Simulation summary

Crystal	Symmetry	Case	Theory	Result	lab value
pyrochlore Lu2Ti2O7	Fd-3m	-	r2SCAN meta-GGA	cell length a 9.999 Å; D_calc 7.410 g/cm³; average nearest-neighbour interatomic distance 2.008 Å; shortest O–neighbor distance in the first coordination shell 1.949 Å; maximum first-shell bond length around oxygen 2.165 Å	a = 10.026 Å (X-ray diffraction), density 7290 kg/m³
CuCNS	P63mc	-	r2SCAN meta-GGA	cell length a 3.789 Å; unit cell dimension c 10.91 Å; D_calc 2.977 g/cm³; average nearest-neighbour interatomic distance 1.469 Å	a = 3.85, c = 10.938 Å; CuCNS (phase not stated): density 2.85 g/cm³ (288 to 298 K)
AgCu2Sn4	R-3m	-	r2SCAN meta-GGA	cell length a 4.369 Å; unit cell dimension c 27.12 Å; D_calc 7.886 g/cm³; average nearest-neighbour interatomic distance 2.711 Å	-
SiO2	Cc	biaxial ε∥ = +0.8%, (010) plane	r2SCAN meta-GGA	cell length a 5.094 Å; lattice parameter b 8.620 Å; unit cell dimension c 8.348 Å; D_calc 2.179 g/cm³; average nearest-neighbour interatomic distance 1.608 Å; shortest Si–neighbor distance in the first coordination shell 1.605 Å	SiO2 (Cc): a = 18.54, b = 4.99, c = 23.83 Å (X-ray diffraction, on the paper's own axes); unstrained SiO2 (tridymite (monoclinic), Cc): density 2.27 g/cm³
IrAg2CuAl4	P3m1	-	r2SCAN meta-GGA	cell length a 4.221 Å; unit cell dimension c 8.139 Å; D_calc 7.661 g/cm³; average nearest-neighbour interatomic distance 2.548 Å; shortest Cu–neighbor distance in the first coordination shell 2.437 Å; maximum first-shell bond length around copper 2.872 Å	-
Bi2In2S5O	P1	-	r2SCAN meta-GGA	cell length a 6.466 Å; lattice parameter b 6.641 Å; unit cell dimension c 6.862 Å; D_calc 5.843 g/cm³; average nearest-neighbour interatomic distance 2.382 Å; shortest O–neighbor distance in the first coordination shell 2.116 Å	-
Ba2InO3Br	P4/nmm	-2% biaxial strain in the (001) plane	r2SCAN meta-GGA	cell length a 4.175 Å; unit cell dimension c 16.01 Å; D_calc 6.157 g/cm³; average nearest-neighbour interatomic distance 2.428 Å; shortest In–neighbor distance in the first coordination shell 2.100 Å; maximum first-shell bond length around indium 2.122 Å	-
In3AsS3	Cm	ε_[001] = +3%, uniaxial	HSE06 hybrid DFT	cell length a 13.74 Å; lattice parameter b 4.055 Å; unit cell dimension c 7.381 Å; D_calc 4.221 g/cm³; average nearest-neighbour interatomic distance 2.476 Å; shortest In–neighbor distance in the first coordination shell 2.397 Å	-
ZrMoS3Te	P3m1	-	r²SCAN+D3(BJ)	cell length a 3.345 Å; unit cell dimension c 13.16 Å; D_calc 5.352 g/cm³; average nearest-neighbour interatomic distance 2.550 Å	-
PtS	P42/mmc	at 6 GPa	r2SCAN meta-GGA	cell length a 3.427 Å; unit cell dimension c 6.108 Å; D_calc 10.52 g/cm³; average nearest-neighbour interatomic distance 2.295 Å; shortest Pt–neighbor distance in the first coordination shell 2.295 Å; maximum first-shell bond length around platinum 2.295 Å	PtS (P42/mmc) at ambient pressure: density 10.04 g/cm³ (300 K); PtS (cooperite, P42/mmc) at ambient pressure: a = 3.47, c = 6.11 Å (298 K, X-ray diffraction)
AlB3P3As	Pm	-	r2SCAN meta-GGA	cell length a 5.680 Å; lattice parameter b 3.383 Å; unit cell dimension c 5.962 Å; D_calc 3.294 g/cm³; average nearest-neighbour interatomic distance 2.038 Å; angle β between the conventional lattice vectors a and c 90.30 degrees	-
alpha-B	R-3m	+1.2% biaxial strain in the (0001) plane	r2SCAN meta-GGA	cell length a 4.958 Å; unit cell dimension c 12.49 Å; D_calc 2.430 g/cm³; average nearest-neighbour interatomic distance 1.727 Å; shortest B–neighbor distance in the first coordination shell 1.671 Å; maximum first-shell bond length around boron 2.055 Å	unstrained B (R-3m): a = 4.916, c = 12.575 Å (powder X-ray diffraction); unstrained B (phase not stated): density 2.34 g/cm³ (at STP)
InGa4Sb5	R3m	pressurized to 3 GPa	r2SCAN meta-GGA	cell length a 4.318 Å; unit cell dimension c 53.05 Å; D_calc 5.831 g/cm³; average nearest-neighbour interatomic distance 2.624 Å; shortest Ga–neighbor distance in the first coordination shell 2.603 Å; maximum first-shell bond length around gallium 2.632 Å	-
Ni2Ga2Al	P-3m1	+0.5% biaxial strain in the (0001) plane	r2SCAN meta-GGA	cell length a 4.034 Å; unit cell dimension c 4.828 Å; D_calc 6.926 g/cm³; average nearest-neighbour interatomic distance 2.411 Å; shortest Ga–neighbor distance in the first coordination shell 2.407 Å; maximum first-shell bond length around gallium 2.897 Å	-
Mg2STe	R3m	biaxial ε∥ = +1.5%, (0001) plane	r2SCAN meta-GGA	cell length a 4.333 Å; unit cell dimension c 20.88 Å; D_calc 3.056 g/cm³; average nearest-neighbour interatomic distance 2.550 Å; shortest Te–neighbor distance in the first coordination shell 2.732 Å; maximum first-shell bond length around tellurium 2.789 Å	-
Sn5S2Te3	Cm	-2% biaxial strain in the (001) plane	DFT (PBEsol)	cell length a 7.300 Å; lattice parameter b 4.215 Å; unit cell dimension c 17.93 Å; D_calc 6.321 g/cm³; average nearest-neighbour interatomic distance 2.970 Å; shortest S–neighbor distance in the first coordination shell 2.879 Å	-
Au2CdSnS3Te	Cm	-	r2SCAN meta-GGA	cell length a 8.621 Å; lattice parameter b 8.225 Å; unit cell dimension c 7.355 Å; D_calc 6.623 g/cm³; average nearest-neighbour interatomic distance 2.442 Å; angle β between the conventional lattice vectors a and c 125.3 degrees	-
Hf2TiSe3Te3	P3m1	-	r²SCAN+D3(BJ)	cell length a 3.788 Å; unit cell dimension c 19.47 Å; D_calc 7.034 g/cm³; average nearest-neighbour interatomic distance 2.722 Å; shortest Se–neighbor distance in the first coordination shell 2.650 Å; maximum first-shell bond length around selenium 2.677 Å	-
CuAgAl2C2O2Cl8	P1	-	r²SCAN+D3(BJ)	cell length a 6.877 Å; lattice parameter b 6.977 Å; unit cell dimension c 8.524 Å; D_calc 2.480 g/cm³; average nearest-neighbour interatomic distance 1.863 Å; shortest O–neighbor distance in the first coordination shell 1.124 Å	-
Fr2AsP2	Fmmm	-	HSE06 hybrid DFT	cell length a 9.863 Å; lattice parameter b 10.39 Å; unit cell dimension c 15.55 Å; D_calc 4.859 g/cm³; average nearest-neighbour interatomic distance 2.823 Å; mean bond length at the As site for 2-fold coordination 2.273 Å	-
CuBOSe	Cc	-	DFT (PBEsol)	cell length a 6.716 Å; lattice parameter b 8.501 Å; unit cell dimension c 4.314 Å; D_calc 5.521 g/cm³; average nearest-neighbour interatomic distance 1.824 Å; angle β between the conventional lattice vectors a and c 124.2 degrees	-
antiperovskite Sc3InN	-	ε_[111] = -2%, uniaxial	r2SCAN meta-GGA	cell length a 4.436 Å; D_calc 5.017 g/cm³; average nearest-neighbour interatomic distance 2.397 Å; shortest Sc–neighbor distance in the first coordination shell 2.218 Å; maximum first-shell bond length around scandium 2.218 Å; average transverse strain 0.377 %	unstrained Sc3InN (Pm-3m): a = 4.45 Å (powder)
NaLiSrBr4	Cm	pressurized to 3 GPa	HSE06 hybrid DFT	cell length a 14.56 Å; lattice parameter b 4.282 Å; unit cell dimension c 6.589 Å; D_calc 3.793 g/cm³; average nearest-neighbour interatomic distance 2.692 Å; shortest Na–neighbor distance in the first coordination shell 2.727 Å	-
MnCu4In	F-43m	-	DFT (PBEsol)	cell length a 6.853 Å; D_calc 8.751 g/cm³; average nearest-neighbour interatomic distance 2.557 Å	-